DFT results

BaAuSb (P-6m2, No. 187) / the learned potential PET-MAD, at its own relaxed structure and not DFT's / volume in a learned potential, at its own relaxed structure: 31.55 Å³ per atom / formation energy in a learned potential, at its own relaxed structures: -1.056 eV per atom / energy above rivals in a learned potential, at its own relaxed structures: 22 meV per atom; vs experiment: BaAuSb (P63/mmc): volume 30.26 Å³/atom (293 K, diffraction)
BaRuC (P4$_2$/mmc, No. 131) / the learned potential PET-MAD, at its own relaxed structure and not DFT's / volume in a learned potential, at its own relaxed structure: 21.82 Å³ per atom / formation energy in a learned potential, at its own relaxed structures: 0.374 eV per atom / energy above rivals in a learned potential, at its own relaxed structures: 436 meV per atom